A free-standing 2D crystal of gamma-GaSe (1 layer) was studied in r2SCAN+rVV10, where its valence band maximum below the vacuum level equals 6.2 eV. In the lab, GaSe (P-6m2) shows an ionisation energy of 5.4 eV (ultraviolet photoemission in ultrahigh vacuum).
Within DFT-LDA, a neutral Se antisite on the Sb site in Na$_3$SbSe$_3$ in P2$_1$3 (28-atom cell) is found to have a total spin moment per cell of 0.987 μB and a highest spin moment of any atom of 0.253 μB.
the CsCl-type AuMg(110) surface (18.4 Å film) was studied in GGA-PBEsol, where its surface formation energy equals 1.0 J/m2.
Within SevenNet-l3i5 (machine-learned potential), the neutral Ga vacancy (site 1 of 2) in InGa$_2$Al$_3$N$_6$ in P3m1 (36-atom cell, from the pure elements) is found to have a defect formation energy of 6.8 eV.
Within r²SCAN, the ordered Si$_{0.5}$Ge$_{0.5}$(001) surface in C2/c (9.6 Å film, hydrogen-capped) is found to have a calculated minimum direct band gap of 0.675 eV.
A neutral Se vacancy (site 3 of 3) in In3GaTeSe3 in P3m1 (32-atom cell, from the pure elements) was studied in PBE+D3(BJ), where its defect formation energy equals 2.4 eV.
The (010) surface of NbVO5 in Cm (5.6 Å film) was studied in RPBE, where its valence band maximum below the vacuum level equals 6.9 eV.
Within GGA-PBE, the FeYAsS(100) surface in P4/nmm (4.4 Å film) is found to have a ⟨d$_{NN}$⟩ of 2.474 angstrom, a geometric slab thickness excluding atomic radii of 2.992 angstrom and a minimum interatomic distance of 2.297 angstrom.
A free-standing 2D crystal of GeBi$_2$Te$_4$ in R3m (1 layer) was studied in HSE (remark: doubtful), where its conduction band minimum below the vacuum level equals 4.9 eV.
Within PBE+D3(BJ), a free-standing 2D crystal of Hf$_2$PS$_2$Cl in Pm (1 layer) (remark: doubtful) is found to have a valence band maximum below the vacuum level of 5.4 eV.
A sheet of ScGe2SbS5 in P3m1 (1 layer) was studied in DFT-LDA (remark: doubtful), where its valence band maximum below the vacuum level equals 6.6 eV.
the beta-Sn-type InSb(100) surface (14.5 Å film) was studied in MACE-MPA-0 (machine-learned potential), where its surface formation energy equals 0.3 J/m2.
The (10-10) surface of wurtzite AlN in P63mc (8.1 Å film) was studied in HSE06@PBE, where its conduction band minimum below the vacuum level equals 2.8 eV. Experiment gives AlN (P63mc) an electron affinity of 1.9 eV.
the Ca$_4$ZnO$_5$(110) surface in I4/m (21.1 Å film) was studied in RPBE (remark: doubtful: it includes the strain energy of another functional's geometry), where its surface formation energy equals 1.1 J/m2.
Within r2SCAN+D3(BJ), neutral He at an interstitial site in MoTe$_2$ in P2$_1$/m (24-atom cell) is found to have a maximum host-atom displacement of 0.242 angstrom.
Within MACE-MPA-0 (machine-learned potential), the CoFe(110) surface in Pm$\bar{3}$m (9.9 Å film) is found to have a surface formation energy of 2.4 J/m2.